| Compound | Symmetry | Case | Method | Average volume per atom [Å^3/atom] | experiment |
|---|---|---|---|---|---|
| half-Heusler LiZnN | - | - | CHGNet 0.3.0 (machine-learned potential) | 10.0 | volume = 9.67 Å³/atom (diffraction) |
| Nb2CSi | R-3m | - | PET-OMAD-S (machine-learned potential) | 13.9 | - |
| rutile SnO2 | - | - | DFT-PBE | 12.5 | volume = 11.92 Å³/atom (diffraction) |
| Fe4Co5Ni | P4/mmm | +3% uniaxial strain parallel to [100] | DFT-PBEsol | 10.9 | - |